RuIn3 [P42/mnm] by DFT (r2SCAN) → computed band gap 0.39 eV
LiTaTeO6 [R3] by DFT-PBEsol → density 6.67 g/cm³, energy above competing phases -15 meV/atom
Ga24HfGe5O48 [P2/m] by r2SCANh → volume 10.9 Å³ per atom
CaTiO3 [R-3] by DFT (r2SCAN) → bulk modulus 151 GPa; vs experimental value: CaTiO3 (perovskite, Pnma): bulk modulus 177 GPa (adiabatic aggregate value)
BiSe2 [C2/m] by optB86b-vdW → density 7.36 g/cm³, energy above competing phases 23 meV/atom
Hg2CdSe2S [Cmc21] by r2SCAN+rVV10 → volume 27.6 Å³ per atom
Fe8Ni [I4/mmm] by DFT (r2SCAN) → energy of the cheapest swap of two unlike atoms 0.04 eV
Cu16InB15Se32(100) surface [I-4] by DFT (r2SCAN) → surface energy 1.23 J/m²
Nb4NiGa [P4/mcc] by DFT (r2SCAN) → volume 16.4 Å³ per atom
GeO [P212121] by HSE06 with spin-orbit coupling → excess of the least direct gap over the band gap by HSE06 with spin-orbit coupling 0.03 eV, narrowing of HSE06's band gap by spin-orbit coupling 0.01 eV
CsNd2CuSe4 [Cmcm] by DFT (r2SCAN) → volume 29.2 Å³ per atom
Ag3Hg2In3Te8 [P-4] by r2SCAN+rVV10 → formation energy -0.26 eV per atom
Ti3MoGa2 [Cmmm] by DFT (r2SCAN) → volume 15.6 Å³ per atom
AgPt2Se4 [P2/m] by hybrid DFT (HSE06) → computed band gap 0.69 eV
pyrochlore Nd2Sn2O7 by r2SCAN0 → formation energy -2.82 eV per atom; vs experimental value: formation enthalpy -3061 kJ/mol (drop solution calorimetry with the oxides' enthalpies)
CdAlAsS [R3m] by r2SCAN+rVV10 → formation energy -0.73 eV per atom
Sr2ZnMoO6 [P21/c] by DFT (r2SCAN) → shear modulus 60 GPa, Young's modulus 159 GPa
KPrPdO3 [C2/m] by DFT (r2SCAN) → density 5.86 g/cm³, energy above competing phases -15 meV/atom
BiBr3 [Pnma], nonmagnetic calculation by DFT (r2SCAN) → density 5.49 g/cm³, cohesive energy 2.35 eV/atom; vs experimental value: BiBr3 (P21/c): density 5720 kg/m³ (298 K), cohesive energy 1.96 eV per atom (heats of formation)
Cd2Ge2As3P [C2] by hybrid DFT (HSE06) → volume 24.6 Å³ per atom
LiScB2O5 [P-1], neutral O vacancy, O-rich by hybrid DFT (HSE06) → formation energy 5.86 eV
AuHf12Sn3O32 [P1] by DFT (r2SCAN) → density 9.10 g/cm³, energy above competing phases 68 meV/atom, cohesive energy 6.90 eV/atom
BaYZn3GaO7 [P63mc] by hybrid DFT (HSE06) → computed band gap 4.02 eV
Sr6PbO8 [Fm-3m] by DFT (r2SCAN) → density 5.38 g/cm³, energy above competing phases 18 meV/atom, cohesive energy 5.05 eV/atom